DFT results

We ran r²SCAN on MgHg2WN4 (space group I-42m) and found that its cell volume per atom is 15.0 Å^3/atom. We ran BEEF-vdW on BaCoFeP2 (space group F222) (remark: doubtful: it includes the strain energy of another functional's geometry) and found that its ΔH_f is -0.82 eV/atom. We ran r²SCAN on LuNa2ScTe4 (space group P2/m) and found that its cell volume per atom is 29.8 Å^3/atom. We ran r²SCAN on CdMgS2 (space group I-42d) (constrained to the PbMgS2 lattice) and found that its m_h* (harmonic average over directions) is 0.587 m0. We ran MN12-SX on As2SSe2 (space group C2/m) (under an applied pressure of 1 GPa) and found that its computed band gap E_g is 1.29 eV. When As2SSe2 (amorphous) at ambient pressure is measured, the optical gap is 1.94 eV. We ran WC on Cs2HgSe2 (space group C2/m) (-1.2% biaxial strain in the (001) plane) and found that its cell volume per atom is 41.4 Å^3/atom. As measured, unstrained Cs2HgSe2 (Pbam) has a volume of 39.83 Å³/atom (100 K, diffraction). When C12H8Br2AuN4 (space group P-1) (at 10 GPa) is calculated with PBEsol+D3 (remark: doubtful: the average over energy may be far from the value at the Fermi level itself, and can even change the other way), the near-Fermi-level density of states (DOS, window half-width ≈ 0.4 eV) is 0.102 states/eV per atom. We ran rev-vdW-DF2 on C7H8Cl2O4 (space group C2) (under an applied pressure of 4 GPa) and found that its computed smallest direct gap is 3.444 eV. When Be3SeTe2 (space group Cc) is calculated with r²SCAN (remark: doubtful), the electron effective mass m* is 0.35 m0. We ran PET-MAD-S 1.6 (machine-learned potential) on MoWO6 (space group P4mm) (-3% biaxial strain in the (001) plane) and found that its cell volume per atom is 13.8 Å^3/atom. We ran r²SCAN on Cd2Hg3S2Te3 (space group Cm) and found that its a-axis length is 23.21 Å, its lattice constant b is 4.461 Å, its cell length c is 6.259 Å, its ρ is 6.772 g/cm^3, its mean NN distance is 2.673 Å and its lattice angle β of the conventional cell is 105.5 °. We ran HSE06 on O6Sb2Zn (space group C2/m) and found that its cell volume per atom is 12.3 Å^3/atom. In the lab, O6Sb2Zn (P42/mnm) shows a volume of 11.19 Å³/atom (diffraction). We ran mBEEF on LiNaNb2Se4 (space group P-3m1) and found that its computed band gap E_g is 0.80 eV. We ran HSEsol on Nb3Ta2 (space group I4/mmm) (constrained to the Ta2Mo3 lattice) and found that its computed band gap E_g is 0.00 eV. We ran HSE06 on Cd2Nb2O7 (space group C2/m) (constrained to the Ca2Nb2O7 lattice) and found that its computed band gap E_g is 4.82 eV. We ran r²SCAN on Al6Co5Ru (space group Cmmm) (constrained to the Rh5RuAl6 lattice) and found that its near-Fermi-level density of states (DOS, window half-width ≈ 0.4 eV) is 0.355 states/eV per atom, its G_Hill is 98.20 GPa, its E_VRH is 228.8 GPa, its Poisson's ratio (Voigt–Reuss–Hill average) is 0.165, its longitudinal wave velocity of the polycrystalline aggregate is 6.464 km s⁻¹ and its transverse acoustic velocity v_T in polycrystalline form is 4.094 km s⁻¹.